Calculated properties

Ge4S2SeTe (Cm), (010) surface, 5.9 Å film by GGA-PBEsol → electron affinity χ 4.2 eV
TiSiO4 (titanium orthosilicate) (No. 26) by GGA-PBEsol → static dielectric constant 5; vs measured: Ti0.5Si0.5O2 (alloy): static permittivity = 23 (sol-gel film calcined at 600 C, 0.5 kHz to 13 MHz, approximate)
Hf2NbSc (No. 25), Na-on-Hf substitution (next to 6 Hf, 2 Nb and 4 Sc), Na doping level: 25% by GGA-PBE → average DOS within approximately ±0.4 eV of the Fermi level 1.045 states/eV per atom
FeAs2 (Pnnm) by GGA-PBE → a-axis length 5.308 Å, lattice parameter b 5.992 Å, unit-cell parameter c 2.886 Å, mass per unit volume 7.443 g/cm^3, mean nearest-neighbour distance 2.361 Å, smallest interatomic separation 2.361 Å; vs measured: a = 5.291, b = 5.987, c = 2.88 Å (powder XRD, on the paper's own axes), density = 7.48 g/cm³ (loellingite, 298 K)
WB4 (tungsten tetraboride) (No. 71), Ta-on-W substitution, +1.5% biaxial strain in the (001) plane, 1/6 doping by MACE-MPA-0 (machine-learned potential) → substitutional energy 0.2 eV
CaBAs (C2/m), (010) surface, 7.1 Å film by r²SCAN (remark: doubtful) → average DOS within approximately ±0.2 eV of the Fermi level 0.128 states/eV per atom
CuAl (P4/mmm), (110) surface, 8.2 Å film by GGA-PBE → surface energy per unit area 1.1 J/m2
Ag2In3 (P-3m1), (10-10) surface, 12.2 Å film by AM05 (remark: doubtful: it includes the strain energy of another functional's geometry) → surface energy per unit area 0.7 J/m2
ZrTiNbN3 (Imm2), (010) surface, 8.8 Å film by GGA-PBEsol → work function Φ 2.7 eV
CaCo4Si4Zr (No. 12), (010) facet, 7.6 Å thick film by GGA-PBEsol → work function Φ 4.3 eV
HfO2 (P42/nmc), (100) surface, 7.1 Å film by DFT-LDA → ionization energy 6.1 eV
TiTaC2 (R-3m), (11-20) surface, 4.6 Å film by WC → work function Φ 3.8 eV
Hg4ZnTe5 (I-4m2) by GGA-PBE (remark: doubtful) → c44 19.74 GPa, ν (Hill average) 0.330, polycrystalline longitudinal sound velocity 2.760 km/s, polycrystalline transverse sound velocity 1.391 km/s, Debye temperature from elastic constants 141.5 K
AlGa2Sb3 (No. 8), neutral missing Sb atom (next to 1 Al and 3 Ga), 30-atom supercell, referenced to the pure elements by PET-MAD-S 1.6 (machine-learned potential) → energy of formation 3.5 eV
NTiW (No. 156), (11-20) facet, 6.0 Å thick film by GGA-PBEsol → mean nearest-neighbour distance 2.006 Å, slab thickness between the outermost nuclei 4.396 Å, smallest interatomic separation 1.969 Å
Ba2O6RuTi (No. 123) by RPBE+U → theoretical band gap 0.0 eV
ordered Mg0.5Zn0.5O (No. 26), (010) facet, 11.4 Å thick film by DFT-LDA → electron affinity χ 4.8 eV
tetragonal ZrOS (P4/nmm), neutral S vacancy, 48-atom cell, from the pure elements by GGA-PBE → energy of formation 2.8 eV
ordered Ge1.5Si1.5N4 (No. 6), neutral missing Ge atom (site 3 of 3), periodic cell with 28 atoms by rVV10 (remark: doubtful: the moment doesn't fit the electron count, so bands are partly filled on this k-mesh) → total magnetic moment per cell 2.116 μB, maximum site-projected spin moment 0.510 μB
As3Co4SbTi4 (No. 215) by GGA-PBE (remark: doubtful) → m_h* (harmonic average over directions) 1.419 m_0
AgCuIn6 (C2/m), (110) surface, 11.7 Å film by GGA-PBEsol → surface energy per unit area 0.5 J/m2
ilmenite-type sodium metaniobate, (10-11) facet, 4.5 Å thick film by r²SCAN → ionization energy 6.8 eV
Cd2HgS8Zn5 (No. 6) by DFT-LDA → average bond length from Hg to its 4 closest atoms 2.490 Å, average bond length from Cd to its 4 closest atoms 2.475 Å
ordered Mg0.4Zn0.6S (No. 8), neutral Zn antisite on the Mg site (site 1 of 2), periodic cell with 30 atoms by GGA-PBE → mean radial displacement of the defect's first coordination shell (positive outward) -0.070 Å, maximum host-atom displacement 0.080 Å
NbSi4Y (No. 38), neutral interstitial C, periodic cell with 30 atoms by r²SCAN → average DOS within approximately ±0.4 eV of the Fermi level 0.328 states/eV per atom
ordered W0.25Mo0.75S2 (No. 25), neutral missing Mo atom (site 1 of 3), periodic cell with 24 atoms by PBE+D3(BJ) (remark: doubtful: the moment doesn't fit the electron count, so bands are partly filled on this k-mesh) → total magnetic moment per cell 1.813 μB, maximum site-projected spin moment 0.237 μB
wurtzite cadmium monoxide (No. 186), (11-20) facet, 7.3 Å thick film by HSEsol → ionization energy 6.8 eV
AsB2Sb (No. 160), neutral B interstitial, 28-atom supercell, referenced to the pure elements by r²SCAN (remark: doubtful: it includes the strain energy of another functional's geometry) → energy of formation 3.5 eV
Al4SbAs3 (P-43m) by PET-MAD-S 1.6 (machine-learned potential) → bulk modulus B 62 GPa
Cd3SSeTe (No. 156), Bi-on-Te substitution, (0001) biaxial strain ε_∥ = -1.5% (ordered-cell indexing), 1 of 4 sublattice sites by HSE (remark: doubtful) → total magnetic moment per cell 0.013 μB, maximum site-projected spin moment 0.003 μB
AlO4ScZn (No. 160), Hg-on-Al substitution, 1/4 substitution by GGA-PBE (remark: doubtful: the moment doesn't fit the electron count, so bands are partly filled on this k-mesh) → total magnetic moment per cell 0.875 μB, maximum site-projected spin moment 0.182 μB
clausthalite (lead monoselenide), Sb-on-Se substitution, 1/16 substitution by MACE-MPA-0 (machine-learned potential) → substitutional energy 1.7 eV